Computed values

At the hybrid DFT (HSE06) level, PuPS4 (#2) shows a computed lowest direct bandgap of 2.73 eV.
At the r²SCAN+rVV10 level, the (001) surface plane of SrRu2Sb2 (#139) shows a surface energy γ of 0.8 J m-2.
According to DFT (r2SCAN), the (110) surface plane of PtSO4 (#15) has an ionization potential of 7.2 eV.
According to hybrid DFT (HSE06), LiCrTiO4 (P4322) has a computed lowest direct bandgap of 3.87 eV.
At the DFT (r2SCAN) level, Hf36CuSn18P17 (#164) shows a magnetic moment per atom of 0.0 μ_B/atom.
According to DFT (r2SCAN), the (11-2) surface of Ba2NpNbO6 (C2/m) (remark: perhaps lowered by a distortion) has a surface energy γ of 1.0 J m-2.
According to DFT (r2SCAN), ScIr2In (#123) has a density of 13.69 g/cm³, an energy relative to competing phases of -17 meV/atom, a cohesive energy (E_coh) of 5.90 eV per atom and a total DOS at the Fermi energy of 0.19 per eV per atom.
At the optB86b-vdW level, YPSe4 (P-1) shows a density of 4.53 g/cm³ and an energy relative to competing phases of 24 meV/atom.
According to DFT (r2SCAN), YVO3 (#62) has an average volume per atom of 11 Å³ per atom. In the lab, it shows a volume of 11.14 Å³/atom (diffraction).
At the r²SCAN+rVV10 level, SnBi (I-4m2) shows a bulk modulus of 54 GPa.
According to DFT (r2SCAN), V_O^0 in Sr2Ir3O8 (#12) has a total magnetic moment change ΔM upon vacancy formation of 0.00 μ_B.
According to DFT (r2SCAN), the (210) surface plane of Mg3NF3 (#221) has a surface energy γ of 1.4 J m-2.
According to the study of a defect in HSE06 (with r²SCAN+rVV10's lattice and size correction), Sn on Bi's site in Bi4Te3Se3 (R3m) has a donor level below the CBM (HSE06) of 0.19 eV, a defect acceptor ionization energy EA − EV calculated with HSE06 of 0.46 eV and a HSE06 depth of the defect's deepest level from the nearer band edge of 0.19 eV.
At the r²SCAN, Reuss's bound at 300 K level, LaFe4Al8 (I4/mmm) shows a r2SCAN-calculated K_Reuss at 300 K of 101.4 GPa.
At the DFT (r2SCAN) level, ordered Ga0.75Al0.25P (#121) shows a density of 3.68 g/cm³, an energy relative to competing phases of 3 meV/atom and a cohesive energy (E_coh) of 3.79 eV per atom.
At the r²SCANh level, Ba8CaSn7O16 (#1) shows an average volume per atom of 20 Å³ per atom.
At the DFT (r2SCAN) level, MgCd2Te3 (#9) shows a density of 5.04 g/cm³, an energy relative to competing phases of 1 meV/atom and a cohesive energy (E_coh) of 2.51 eV per atom.
At the HSE06+D3 level, ordered Mg0.2Hg0.8Te (#119) shows an average volume per atom of 33 Å³ per atom.
At the DFT (r2SCAN) level, TmNi4Ge (Cmmm) (remark: 4f moments left out) shows a magnetic moment per atom of 0.0 μ_B/atom.
At the r²SCAN+rVV10 level, La2CoGaO6 (#148) shows a DOS effective mass of electrons mde of 2.34 m0, a valence-band DOS effective mass of 8.48 m0, a minimum CB to CB+1 separation ΔE_min around the CBM of 1.17 eV, a lightest principal electron mass of 1.08 m0, a heaviest principal electron mass of 1.17 m0 and an abs(Ec↑ − Ec↓) of 0.00 eV.
At the DFT (r2SCAN) level, PbCu7Sb8F48 (Fm-3m) shows a magnetic moment per atom of 0.0 μ_B/atom.
According to SCAN, Ba2Mg(AsO4)2 (P21/c) has a magnetic moment per atom of 0.0 μ_B/atom.
At the hybrid DFT (HSE06) level, Ba2YInTe5 (#36) shows a formation enthalpy of -1.5 eV per atom.
According to DFT (r2SCAN), the (10-14) surface plane of Hf4N3 (#166) has a workfunction of 3.3 eV.